DFT results

Task: estimate the PET-OMat-S (machine-learned potential) result for LiCuInGaTe4 in I-4.
Answer: average volume per atom 30.8 Å^3/atom

Task: estimate the EAM (force field) result for Ag$_{2}$Au$_{3}$ in C2/m (-1.2% isotropic strain within the (001) plane).
Answer: average volume per atom 16.7 Å^3/atom

Experiment gives AsSeI (P21/c) a volume of 30.09 Å³/atom (diffraction).
Q: What does r²SCAN+D3(BJ) give for AsSeI in P2$_{1}$/m?
A: The average volume per atom is 30.5 Å^3/atom.

Task: estimate the hybrid DFT (HSE06) result for Pt$_{4}$YMg in F$\bar{4}$3m.
Answer: average volume per atom 17.8 Å^3/atom

Task: estimate the AM05 result for MgZrRu4 in F-43m.
Answer: average volume per atom 15.6 Å^3/atom

Q: What does DFT (PBEsol) give for Na$_{2}$K$_{2}$SiO$_{4}$ in C2/m?
A: The average volume per atom is 13.6 Å^3/atom.

Q: What does HSE06+D3(BJ) give for SnGe$_{5}$P$_{6}$ in Cm?
A: The average volume per atom is 21.3 Å^3/atom.

Task: estimate the DFT (r2SCAN) result for PbGa$_{2}$MgN$_{4}$ in I$\bar{4}$2m.
Answer: average volume per atom 13.1 Å^3/atom

Q: What does PET-MAD-S 1.6 (machine-learned potential) give for BeCd4Se5 in R3m?
A: The average volume per atom is 26.5 Å^3/atom.

Task: estimate the DFT (LDA) result for Ga$_{4}$NAs$_{2}$P in R3m.
Answer: average volume per atom 18.7 Å^3/atom

Q: What does optB86b-vdW give for InPd$_{5}$ in P$\bar{6}$m2?
A: The average volume per atom is 15.9 Å^3/atom.

Task: estimate the DFT (r2SCAN) result for Cd$_{3}$Mg$_{2}$Se$_{5}$ in I$\bar{4}$m2 (+0.5% isotropic strain within the (001) plane).
Answer: average volume per atom 27.9 Å^3/atom